PET-OMAD-S (machine-learned potential) predicts that AgTaHf (P4/nmm) has a V/N of 18.4 A^3/atom.

PBEsol predicts that Al4Ga2CuLa (P4/mmm) has an elastic stiffness constant C33 of 159.5 GPa, an elastic stiffness constant C44 of 68.37 GPa, a Hill-averaged Poisson ratio of 0.261, a longitudinal wave speed c_L in a polycrystal of 5.489 km s⁻¹, a transverse sound velocity v_t of the polycrystalline aggregate of 3.121 km s⁻¹ and an elastic-constant Debye temperature T_D of 392.6 K.

PBEsol gives MgYAlSn2 (P3m1) a calculated band-gap energy of 0.00 eV.

modified Tersoff (force field) gives hexagonal diamond elemental silicon a V/N of 20.0 A^3/atom. In experiments on Si (Fd-3m), the volume is 20.02 Å³/atom (298 K, diffraction).